Computed values

In the lab, SnSe (orthorhombic (GeS-type, Pnma)) shows an electron affinity of 4.03 eV ((100) face, photoemission plus optical absorption).
Task: estimate the DFT-LDA result for the (1 1 0) surface plane of NaCl-type SnSe (8.4 Å slab).
Answer: electron affinity (EA) 4.18 eV

Q: What does DFT (r2SCAN) give for tetragonal Li<sub>2</sub>MgHg [P4/mmm]?
A: The compression modulus is 33 GPa.

Q: What does PBE+D3 give for a sheet of PbSnI6 [R3] (2 layers)?
A: The cleavage energy E<sub>cl</sub> is 0.20 J/m^2.

Q: What does DFT (PBE) give for the (11-20) surface plane of trigonal PdNiIn<sub>3</sub> [P3m1] (6.7 Å slab)?
A: The work function Φ is 4.12 eV.

Q: What does DFT (PBE) give for an Al-for-Cr substitution in a sheet of GeCrTe<sub>3</sub> (16.7% Al-doped)?
A: The electron affinity (EA) is 4.46 eV.

Q: What does DFT (r2SCAN) give for Ta2W4C5N [Cm]?
A: The mean atomic volume is 10.7 A^3/atom.

Q: What does DFT (r2SCAN) give for a neutral vacancy on the C sublattice in triclinic Ti<sub>2</sub>CN [P-1] (32-atom supercell)?
A: The D(E) averaged from about 0.4 eV below to about 0.4 eV above E<sub>F</sub> is 0.300 states/eV per atom.

Task: estimate the DFT (PBEsol) result for neutral Mg on the Cd site in a sheet of MgCdI<sub>4</sub> (36-atom supercell).
Answer: electron affinity (EA) 3.91 eV